[DFT-LDA] chalcopyrite lithium gallium telluride in I-42d: lattice constant a = 6.218 Å, lattice constant c = 11.646 Å; vs experiment: a = 6.338, c = 11.701 Å (chalcopyrite, 300 K, powder XRD)